First-principles data

With PBEsol, we obtain for Ni<sub>Co</sub> (site 1 of 2) in orthorhombic Co<sub>2</sub>Si (Pnma) (1 out of 16) a density of states within about 0.4 eV of the Fermi energy of 0.947 states/eV per atom, a spin polarization near the Fermi level of -6.66 %, a net spin magnetic moment per cell of 4.037 μB and a largest on-site spin moment of 0.396 μB. With PBEsol, we obtain for orthorhombic PdNiGe<sub>2</sub>(010) surface (Pmc2<sub>1</sub>) (6.0 Å thick layer) a surface energy per unit area of 1.66 J m⁻². Experiment gives bulk Ag2F (P-3m1) a band gap of 0 eV (a metal, no gap). With MS2, we obtain for trigonal Ag<sub>2</sub>F(10-10) surface (P-3m1) (7.5 Å thick layer) a computed VBM–CBM gap of 0.00 eV. With TPSS, we obtain for monoclinic Pd<sub>3</sub>AgCu<sub>2</sub>Sn<sub>2</sub> (Pm) a computed VBM–CBM gap of 0.00 eV.